Calculated properties

At the HSE06 hybrid DFT level, Co substituting for As in Cu3AsS4 (Pmn21) (1 in 4) shows a computed maximum bandgap in the neighbourhood of the Fermi energy of 0.700 eV and a computed HOMO-LUMO energy gap ΔEHL of 0.700 eV. In experiments on undoped Cu3AsS4 (Pmn21), the band gap is 1.24 eV.